Calculated properties

According to HSE, Cs2HfCl6 in Fm-3m has a calculated minimum direct band gap of 5.53 eV. When it is measured, the optical gap is 5.6 eV (powder, photoluminescence excitation maximum of the intrinsic 375 nm emission).
According to r²SCAN, KSb(PO4)2 in R-3 has a calculated minimum direct band gap of 4.23 eV.
According to HSE, Ba11Te9Cl4 in R-3m has a calculated minimum direct band gap of 2.96 eV.
According to HSE, Al4CON2 in I-4 has a calculated minimum direct band gap of 3.25 eV and a density ρ of 3.16 g/cm^3.
According to HSE, Hg3PCl3 in P-3m1 has a calculated minimum direct band gap of 2.60 eV.
At the HSE level, LiAlAs2O7 in C2 shows a calculated minimum direct band gap of 5.65 eV.
According to HSE, MgHg2CdS4 in P-4m2 has a calculated minimum direct band gap of 1.12 eV.
At the HSE level, Na3ScCl6 in P21/c shows a calculated minimum direct band gap of 5.70 eV, a density ρ of 2.25 g/cm^3 and a formation energy ΔEcp relative to the most competing phases of 13 meV/atom.
At the GGA-PBE level, Cs2Ni3Se4 in Fmmm shows a calculated minimum direct band gap of 0.76 eV.
At the r2SCAN+rVV10 level, PdWS2 in P63mc shows a calculated minimum direct band gap of 0.62 eV.
According to HSE, KLiWO4 in P63 has a calculated minimum direct band gap of 6.24 eV.
According to HSE, ZnO in P63mc has a calculated minimum direct band gap of 2.44 eV, a density ρ of 5.66 g/cm^3 and a formation energy ΔEcp relative to the most competing phases of 6 meV/atom. When ZnO (hexagonal, P63mc) is measured, the band gap is 3.3 eV. When ZnO (zincite, P63mc) is measured, the density is 5.606 g/cm³.
According to HSE, CsCaAs in P4/nmm has a calculated minimum direct band gap of 2.52 eV.
According to HSE06+D3, TaOCl2 in C2/m has a calculated minimum direct band gap of 1.92 eV, a density ρ of 5.73 g/cm^3 and a formation energy ΔEcp relative to the most competing phases of -14 meV/atom.
According to HSE, Cu2Al2SeS3 in Pm has a calculated minimum direct band gap of 2.77 eV.
At the HSE level, CuZn2AlTe4 in Pnma shows a calculated minimum direct band gap of 2.22 eV.
According to HSE, Hg7P4Cl6 in Pa-3 has a calculated minimum direct band gap of 2.98 eV.
According to r²SCAN, CaZnO2 in R-3m has a calculated minimum direct band gap of 3.78 eV.
According to HSE, TlHgCl3 in Pnma has a calculated minimum direct band gap of 3.45 eV. In experiments on TlHgCl3 (Pnma), the band gap is 2.74 eV (single crystal, 292 K, optical absorption edge).
At the HSE level, CdBrCl in P2/m shows a calculated minimum direct band gap of 4.21 eV.
According to HSE, SrBr2 in Pnma has a calculated minimum direct band gap of 5.62 eV.
At the HSE level, CaAlSiH in P3m1 shows a calculated minimum direct band gap of 1.68 eV.
At the HSE level, Al3BO6 in P21 shows a calculated minimum direct band gap of 7.77 eV.
According to HSE, sanmartinite (ZnWO4) has a calculated minimum direct band gap of 4.44 eV.
According to HSE, LiLaSiS4 in Ama2 has a calculated minimum direct band gap of 3.55 eV. In the lab, it shows a band gap of 3.71 eV.
According to HSE, Sr4AsCl5 in Immm has a calculated minimum direct band gap of 2.49 eV.
At the r2SCAN+rVV10 level, Li8HgCd3Cl16 in C2/m shows a calculated minimum direct band gap of 3.20 eV.
According to r²SCAN, melilite-type Ca2BeSi2O7 has a calculated minimum direct band gap of 6.06 eV.
According to r²SCAN, AlAsO4 in R32 has a calculated minimum direct band gap of 4.04 eV.
At the HSE level, Pb2ZnTeO6 in R-3 shows a calculated minimum direct band gap of 3.50 eV.
According to HSE, Th2N3H in P3m1 has a calculated minimum direct band gap of 2.53 eV.
At the r2SCAN+rVV10 level, cubic Rb3Sb shows a calculated minimum direct band gap of 1.30 eV. Experiment gives it a band gap of 1.0 eV (cubic, Li3Bi type, p-type).